DFT results

According to r2SCAN, cubic Cr₃Si [#225] (-1.6% uniaxial strain along [001]) (remark: doubtful) has a cell volume per atom of 12.0 A^3/atom. In experiments on unstrained Cr3Si (Pm-3n), the volume is 11.81 Å³/atom (diffraction).

At the HSE06 level, rhombohedral CuSc₂O [#160] shows a cell volume per atom of 14.8 A^3/atom.

At the GFN1-xTB (tight binding) level, tetragonal GaAl₂P₃ [#119] (-1.2% uniaxial strain along [001]) shows a cell volume per atom of 21.7 A^3/atom.

At the SevenNet-l3i5+D3(BJ) (machine-learned potential) level, tetragonal ordered Na₁.₅Li₀.₅O [#115] shows a cell volume per atom of 12.4 A^3/atom.

At the LDA level, LaFe2Ge2 [I4/mmm] shows a cell volume per atom of 16.4 A^3/atom.

At the HSE06 level, orthorhombic Ga₂TaAsO₈ [#65] shows a cell volume per atom of 10.2 A^3/atom.

At the r2SCAN+D3(BJ) level, PtSeSO8 [Cm] (-1.6% biaxial strain in the (010) plane) shows a cell volume per atom of 13.5 A^3/atom.

According to PBEsol, K2CuIrH6 [P-3m1] (+0.5% biaxial strain in the (0001) plane) has a cell volume per atom of 13.8 A^3/atom.

At the PBEsol level, orthorhombic ordered Sn₀.₅Si₀.₅O₂ [#17] shows a cell volume per atom of 17.8 A^3/atom.

At the EAM (force field) level, orthorhombic Ta₂Mo [#63] shows a cell volume per atom of 17.1 A^3/atom.

According to rVV10, trigonal Ti₃TeO₅ [#157] has a cell volume per atom of 16.8 A^3/atom.

According to r2SCAN+D3(BJ), orthorhombic InGaSe₃ [#36] has a cell volume per atom of 25.6 A^3/atom.

According to PET-MAD-S 1.6+D3(BJ) (machine-learned potential), trigonal InGa₂Al₃Sb₆ [#156] has a cell volume per atom of 29.7 A^3/atom.

According to r2SCAN, orthorhombic BaCu₂HfS₄ [#23] (+1.2% uniaxial strain along [100]) has a cell volume per atom of 24.1 A^3/atom.

According to HSE06, orthorhombic GaB₃Sb₃As [#25] has a cell volume per atom of 19.1 A^3/atom.

According to r2SCAN+D3(BJ), monoclinic ordered HfPtSe₃.₅Te₀.₅ [#6] has a cell volume per atom of 23.8 A^3/atom.

At the r2SCAN level, monoclinic ordered ZnS₀.₂₅Te₀.₇₅ [#12] shows a cell volume per atom of 22.0 A^3/atom.

At the LDA level, trigonal CaAu₂AgZn₂ [#164] (-3% biaxial strain in the (0001) plane) shows a cell volume per atom of 17.6 A^3/atom.

According to PBEsol, monoclinic PdSeO₄ [#15] has a cell volume per atom of 15.8 A^3/atom.

According to PET-OMat-S (machine-learned potential), B2 AlCo has a cell volume per atom of 11.6 A^3/atom.

At the PBEsol level, monoclinic SrZnNCl [#8] shows a cell volume per atom of 17.4 A^3/atom.

At the HSE06 level, Y2VPt3 [R-3m] shows a cell volume per atom of 18.8 A^3/atom.

At the PBEsol level, WAl [P63/mmc] shows a cell volume per atom of 15.3 A^3/atom.

According to PBEsol, triclinic Cd₂SnPbGe₂P₂As₂ [#1] (-1.6% biaxial strain in the (100) plane) has a cell volume per atom of 23.4 A^3/atom.